NbSeTe (P63mc, No. 186), nanosheet, 3L by rev-vdW-DF2 (remark: doubtful) → vacuum work function 5.4 eV
ordered Ga0.5Al0.5N (P3m1, No. 156), (11-20) slab, film 9.5 angstroms in thickness by DFT-PBE → VBM depth below vacuum 5.8 eV
trigonal Cs3Sb2Br9, point defect Mg_Sb, 16.7% Mg-doped by DFT-PBE → lattice parameter a 8.078 angstrom, lattice constant c 9.860 angstrom, average distance from the dopant site to its 6 nearest neighbors 2.751 angstrom, relative variation of the volume per atom -2.431 %
Ni2AlBi intermetallic (Pmn21, No. 31), (100) slab, film 5.9 angstroms in thickness by PET-OMat-S (machine-learned potential) → E_surf 1.0 J m⁻²
tetragonal SnBaF4 by DFT-HSE06 (remark: doubtful: the step to a band edge, which was taken from another method's bands, may not hold here) → calculated E_gap 4.5 eV
barium cadmium fluoride Ba3CdF8 (Pm, No. 6), point defect La_Ba (site 1 of 3), site fraction 1/6 by PBE+D3(BJ) (remark: doubtful: it includes the strain energy of another functional's geometry) → substitutional energy 0.1 eV
ordered Hf0.5Ti0.5O2 (P21/m, No. 11) by DFT-PBEsol → calculated E_gap 2.8 eV [experiment: Hf0.5Ti0.5O2 (orthorhombic, Pbcn): optical gap 3.42 eV (film, annealed, indirect allowed transition, XPS Hf:Ti 0.38:0.62, optical absorption)]
Hf3InN4 (Pm-3m) by TPSS → mean density of states in a window of roughly ±0.4 eV centred on EF 0.274 states/eV per atom
1T-PtSe2, nanosheet, 2L by DFT-PBE → VBM depth below vacuum 4.8 eV
yttrium niobium oxide YNbO4 (P2/c, No. 13) by SevenNet-l3i5 (machine-learned potential) (remark: without LO-TO splitting) → highest phonon wavenumber at q = 0 (without LO–TO splitting) 772 1/cm [experiment: YNbO4 (M fergusonite (monoclinic), C2/c): highest zone-centre phonon 815 cm⁻¹ (powder, Raman-active modes only, Raman spectroscopy)]
tin antimonide SnSb (Immm, No. 71) by DFT (LDA) → mean density of states in a window of roughly ±0.4 eV centred on EF 0.528 states/eV per atom
lanthanum yttrium nitride LaY3N4 (Cmmm, No. 65), point defect Vac_La⁰, supercell size: 32 atoms, reference: pure elements by PET-OMat-S+D3(BJ) (machine-learned potential) → E_form 7.5 eV
ordered Sc0.5Al0.5N (P3m1, No. 156), point defect Vac_N⁰ (next to 3 Al and 1 Sc), supercell size: 36 atoms, reference: pure elements by DFT-PBE → E_form 4.5 eV
HfSSe (P-3m1, No. 164), nanosheet, 1L by HSE03 → calculated E_gap 1.3 eV
WSeS (P-6m2, No. 187), point defect Se_W⁰ (next to 6 Se), cell size N_atoms = 24 by PBE+D3(BJ) (remark: doubtful) → total magnetic moment per cell 0.001 Bohr magnetons, largest on-site spin moment 0.000 Bohr magnetons
Bi3AsSe6 (Cm, No. 8), nanosheet, 1L by PBE+D3(BJ) (remark: doubtful) → VBM depth below vacuum 5.7 eV
BN (P-6m2), sheet, 4 layers by DFT (LDA) (remark: doubtful) → VBM depth below vacuum 6.1 eV
barium strontium zirconium oxide Ba3SrZr4O12 (Im-3m, No. 229) by rigid-ion Morse (force field) → bulk modulus B0 180 GPa
hexagonal-diamond Ge (P63/mmc, No. 194), point defect Sb_Ge, biaxial ε∥ = +1.5% on (0001), 6.25% Sb by DFT-PBEsol → lattice parameter a 4.068 angstrom, lattice constant c 6.651 angstrom, average distance from the dopant site to its 4 nearest neighbors 2.651 angstrom, relative variation of the volume per atom 1.224 %
vanadium bismuth antimonide V6BiSb3 (R3m, No. 160) by DFT (LDA) → mean density of states in a window of roughly ±0.4 eV centred on EF 0.835 states/eV per atom
Na6AsPS4Se4 (P1) by DFT (LDA) → calculated E_gap 0.9 eV
SnSi2CGe2 (Imm2) by PET-OMAD-S (machine-learned potential) → bulk modulus B0 90 GPa
K2PdC2 (P-3m1) by DFT-PBE → calculated maximum bandgap in the neighbourhood of the Fermi energy 1.373 eV, calculated E_gap (HOMO-LUMO) 1.373 eV [experiment: optical gap 2.55 eV (at the absorption edge's inflection point, at an unstated temperature, by diffuse reflectance, on a powder)]
NiAg intermetallic (P-6m2, No. 187), (11-20) slab, film 6.7 angstroms in thickness by PET-OMat-S (machine-learned potential) → E_surf 1.1 J m⁻²
CrFeAs (P4/nmm) by DFT-PBEsol (remark: doubtful) → elastic modulus C12 127.0 GPa, elastic modulus C13 100.1 GPa, elastic modulus C33 326.3 GPa, elastic modulus C44 73.29 GPa
Te5Se (C2), (100) surface, 17.6 Å film by DFT-HSE06 → conduction band minimum below the vacuum level 4.4 eV
Ti2TaAl5 intermetallic (P4/mmm, No. 123), point defect Nb_Ta, site fraction 1/4 by DFT-PBEsol → lattice parameter a 3.907 angstrom, lattice constant c 8.256 angstrom, average distance from the dopant site to its 12 nearest neighbors 2.812 angstrom, relative variation of the volume per atom -0.029 %
hafnium zirconium tin oxide HfZrSn2O8 (P222, No. 16) by DFT (LDA) → calculated E_gap 2.7 eV
manganese selenide MnSe (Fm-3m, No. 225), (001) slab, film 5.2 angstroms in thickness by DFT-PBEsol (remark: not the ground state) → average nearest-neighbor distance 2.602 angstrom, z_max − z_min of the slab's atomic positions 3.034 angstrom, separation of the closest pair of atoms 2.602 angstrom
copper manganese arsenide CuMnAs (P4/nmm, No. 129), (100) slab, film 3.5 angstroms in thickness by DFT-PBEsol (remark: not the ground state) → average nearest-neighbor distance 2.431 angstrom, z_max − z_min of the slab's atomic positions 2.216 angstrom, separation of the closest pair of atoms 2.423 angstrom
NiAs-type BiNi, point defect Pb_Bi, site fraction 1/16 by DFT-PBE (remark: doubtful: it includes the strain energy of another functional's geometry) → substitutional energy 0.2 eV
ordered Hf0.5Zr0.5O2 (P21, No. 4), (100) slab, film 5.1 angstroms in thickness by DFT-PBE → VBM depth below vacuum 7.3 eV